Calculated properties

Compound, Symmetry, System, Theory, Computed energy gap [eV], experiment
Sn2AsSe, R-3m, -, hybrid DFT (HSE06), 0.00, -
triclinic PtS2Cl6, P-1, external pressure of 4 GPa, HSE06+D3(BJ), 2.99, -
cubic VIrGe, F-43m, lattice parameters set to VCoGe values, DFT (r2SCAN), 0.37, -
stannite AZTS, -, -, r²SCAN+D3(BJ), 0.66, -
CsCl-type LaZn, -, -, BLYP, 0.00, "band gap 0 eV (B2, a metal, no gap)"
Rb2In4IClBr4, Cmmm, -, mBEEF, 2.55, -
trigonal SrCuO6I, P312, -, AM05, 0.00, -
cubic ZrRhP, F-43m, -, evGW0@r²SCAN, 1.99, -
cubic AgLaYAl, F-43m, -, hybrid DFT (HSE06), 0.00, -
monoclinic GaIn3As4, P2/m, external pressure of 1.5 GPa, hybrid DFT (HSE06), 0.00, "GaIn3As4 (alloy, F-43m) at ambient pressure: band gap 0.57 eV (13 K, photoluminescence)"
Y3IrZn2, P4/mmm, -, hybrid DFT (HSE06), 0.00, -
monoclinic tricalcium tungstate, C2/m, -3% [100] uniaxial strain, N12-SX, 4.81, "unstrained Ca3WO6 (P21/c): band gap 3.6 eV (powder, diffuse reflectance)"
MgBiS2Br, C2/m, -, r²SCANh, 3.15, -
L12 HfPt3, Pm-3m, "-2.25% (001) biaxial strain, out-of-plane dimension fixed", DFT (LDA), 0.00, -
rhombohedral Cd2HgZn2Te5, R3m, -, optB86b-vdW, 0.18, -
orthorhombic YZn2Al2, Fmmm, -, hybrid DFT (HSE06), 0.00, -